Calculated properties

Crystal & measured & Functional & Remark & Ni spin magnetic moment m_s [μ_B] \\
\hline
nickel(II) orthosilicate spinel & Ni2SiO4 (Pnma): ordered moment = 2.08 μB (for Ni, the larger of two sites' moments, at 2 K, by neutron diffraction, on a powder) & HSE06+D3 & D3 may have made this false & 1.71 \\